Computed values

r2SCAN+rVV10 with HSE06 band edges predicts that Ta$_2$O$_5$(100) (C2/c) contacted by MoO$_2$(100) (P4$_2$/mnm), fit 2 (remark: this method failed a lab check: a barrier's change between two metals on one substrate) has a barrier height Φ$_{Bn}$ of 1.81 eV and a barrier height Φ$_{Bp}$ of 2.88 eV. r2SCAN+rVV10 with HSE06 band edges gives P-43m Cu3TaS4(110) on P4mm BaTiO3(110), fit 2 a valence band offset (film relative to the substrate) of 2.37 eV and a conduction band offset (film relative to the substrate) of 1.94 eV. r2SCAN+rVV10 with HSE06 band edges gives CdSnP$_2$(101) (I$\bar{4}$2d) with a HfSiO$_4$(100) (I4$_1$/amd) overlayer a valence band offset (film relative to the substrate) of -3.92 eV and a conduction band offset (film relative to the substrate) of 2.17 eV. DFT-r2SCAN gives gurimite (Ba$_3$V$_2$O$_8$) an E$_{form}$ of -3.15 eV per atom. HSE06 + SOC predicts that AlAs/Al$_{0.625}$Ga$_{0.375}$As grown on GaAs(001) has a conduction band offset (second layer relative to the first layer) of 0.208 eV, a valence band offset (first layer relative to the second layer) of -0.225 eV, a calculated E$_g$(first layer) of 1.97 eV and a calculated E$_g$(second layer) of 1.95 eV. r2SCAN+rVV10 with HSE06 band edges gives P63/mmc Be(0001) on I4/mmm Ca4As2O(101) (remark: this method failed a lab check: a barrier's change between two metals on one substrate) a barrier height Φ$_{Bn}$ of 0.715 eV and a barrier height Φ$_{Bp}$ of 1.14 eV. r2SCAN+rVV10 predicts that ZrAl$_3$(101) (I4/mmm) deposited on InVO$_4$(001) (Cmcm), fit 2 has a shortest film–substrate distance of 1.75 Å and an interface dipole potential step ΔV of 0.836 eV. r2SCAN+rVV10 with HSE06 band edges gives a bilayer with MoTeSe on top of WTe$_2$ (remark: this method failed a lab check: barrier for holes) a valence band offset (bottom layer relative to the top layer) of 0.964 eV. r2SCAN+rVV10 gives Na(100) (Im$\bar{3}$m) deposited on AgInO$_2$(01$\bar{1}$2) (R$\bar{3}$m) a shortest film–substrate distance of 2.22 Å and an interface dipole potential step ΔV of -1.73 eV. r2SCAN+rVV10 with HSE06 band edges predicts that AlInAs$_2$(100) (P$\bar{4}$m2) [zincblende (110)] with a SrZrO$_3$(110) (Pm$\bar{3}$m) overlayer has a valence band offset (film relative to the substrate) of -3.38 eV and a conduction band offset (film relative to the substrate) of 0.0697 eV. r2SCAN+rVV10 gives Au(111) (Fm$\bar{3}$m) deposited on Ag$_3$PS$_4$(010) (Pmn2$_1$) a shortest film–substrate distance of 2.57 Å and an interface dipole potential step ΔV of 0.0120 eV. r2SCAN+rVV10 gives Ti$_2$AlC(0001) (P6$_3$/mmc) deposited on Cu$_2$HgSiS$_4$(010) (Pmn2$_1$) (remark: this method failed a lab check: work of separation) a W$_{sep}$ of 3.03 J/m^2. r2SCAN+rVV10 with HSE06 band edges predicts that LaYO$_3$(001) (Pnma) contacted by NbAs(101) (I4$_1$md) (remark: this method failed a lab check: a barrier's change between two metals on one substrate) has a barrier height Φ$_{Bn}$ of 2.66 eV and a barrier height Φ$_{Bp}$ of 3.69 eV. r2SCAN+rVV10 gives Sm(0001) (P6$_3$/mmc) deposited on TaSb$_2$(10$\bar{1}$) (C2/m) a W$_{sep}$ of 2.34 J/m^2, a shortest film–substrate distance of 3.05 Å and a CPD of -1.54 eV. DFT-r2SCAN predicts that Ba$_2$CaO$_3$ (No. 164) has an E$_{form}$ of -2.82 eV per atom. r2SCAN+rVV10 gives TiN(100) (Fm$\bar{3}$m) deposited on CaPtO$_3$(001) (Cmcm), fit 2 a shortest film–substrate distance of 1.75 Å. r2SCAN+rVV10 with HSE06 band edges gives SnO(001) (P4/nmm) contacted by CoSi$_2$(111) (Fm$\bar{3}$m) (remark: this method failed a lab check: a barrier's change between two metals on one substrate) a barrier height Φ$_{Bn}$ of -0.218 eV and a barrier height Φ$_{Bp}$ of 0.460 eV. HSE06 + SOC gives Si$_{0.21875}$Ge$_{0.78125}$/Ge grown on Ge$_{0.90625}$Sn$_{0.09375}$(001) a conduction band offset (second layer relative to the first layer) of 0.0460 eV, a valence band offset (first layer relative to the second layer) of -0.113 eV, a calculated E$_g$(first layer) of 0.573 eV and a calculated E$_g$(second layer) of 0.506 eV. r2SCAN+rVV10 predicts that Pnnm In4Se3(010) on I-4 ZnAl2Te4(100) has a W$_{sep}$ of 0.115 J/m^2, a shortest film–substrate distance of 3.22 Å and an interface dipole potential step ΔV of 0.829 eV. DFT-r2SCAN gives DyCu2Al5 (Immm, #71) an E$_{form}$ of -0.38 eV per atom. DFT-r2SCAN gives brannerite-type ZnV$_2$O$_6$ (No. 12) a volume per atom of 11.1 Å^3/atom. When ZnV2O6 (C2) is measured, the volume is 11.07 Å³/atom (diffraction). r2SCAN+rVV10 with HSE06 band edges predicts that Ca$_2$Ga$_2$O$_5$(010) (Ima2) contacted by NiSi$_2$(110) (Fm$\bar{3}$m) (remark: this method failed a lab check: a barrier's change between two metals on one substrate) has a barrier height Φ$_{Bn}$ of 0.960 eV and a barrier height Φ$_{Bp}$ of 3.05 eV. r2SCAN+rVV10 with HSE06 band edges gives AlGa$_3$N$_4$(010) (Cm) [wurtzite (11-20)] with a Si(111) (Fd$\bar{3}$m) overlayer a valence band offset (film relative to the substrate) of 2.19 eV and a conduction band offset (film relative to the substrate) of -0.423 eV. r2SCAN+rVV10 gives PdGa(100) (P2$_1$3) deposited on NiSi(001) (Pnma) a W$_{sep}$ of 2.76 J/m^2, a shortest film–substrate distance of 2.38 Å and a CPD of 0.135 eV. r2SCAN+rVV10 gives NaN$_3$(01$\bar{1}$2) (R$\bar{3}$m) deposited on CaSnO$_3$(010) (Pnma) a W$_{sep}$ of 0.816 J/m^2, a shortest film–substrate distance of 2.28 Å and an interface dipole potential step ΔV of -1.20 eV. DFT-r2SCAN predicts that amorphous SiO2/HfO2 with an oxide layer of 50% Ga and 50% Zr (remark: a learned potential made the glass) has a ΔV$_T$ of 0.006 V, an extra thickness of 2.36 Å and a formation energy E$_f$ per cation (crystalline oxide reference) of 0.390 eV. r2SCAN+rVV10 predicts that Fm-3m Ag(111) on Fd-3m Ca2Nb2O7(110) (remark: this method failed a lab check: work of separation) has a W$_{sep}$ of 0.458 J/m^2. HSE06 + SOC predicts that Al$_{0.5625}$Ga$_{0.4375}$N/GaN grown on Al$_{0.25}$Ga$_{0.75}$N(10$\bar{1}$0) (remark: this method failed a lab check: barrier for holes) has a valence band offset (first layer relative to the second layer) of -0.418 eV. r2SCAN+rVV10 gives Fm-3m PbS(100) on Fm-3m CaS(100) a W$_{sep}$ of 0.973 J/m^2, a shortest film–substrate distance of 2.83 Å and an interface dipole potential step ΔV of 0.270 eV. r2SCAN+rVV10 predicts that Pmmn Ag3Sn(001) on P21/c Bi2O3(010) (remark: this method failed a lab check: work of separation) has a W$_{sep}$ of 0.564 J/m^2. a dielectric-dependent hybrid + SOC predicts that β-Al$_{0.5}$In$_{0.5}$GaO$_3$/β-Al$_{0.5}$In$_{0.25}$Ga$_{1.25}$O$_3$ grown on β-Ga$_2$O$_3$(001) has a conduction band offset (second layer relative to the first layer) of 0.206 eV, a calculated E$_g$(first layer) of 4.81 eV and a calculated E$_g$(second layer) of 5.16 eV. HSE06 with r2SCAN's spin-orbit shift predicts that a bilayer with ZrS$_2$ on top of MoSeS has a calculated E$_g$(bottom layer) of 1.94 eV and a calculated E$_g$(top layer) of 1.98 eV.